Calculated properties

Q: What does SCAN give for helvine (Be3Mn4Si3O12S)?
A: The volume per atom is 12.2 A^3/atom.
Experimentally, it has a volume of 12.14 Å³/atom (diffraction).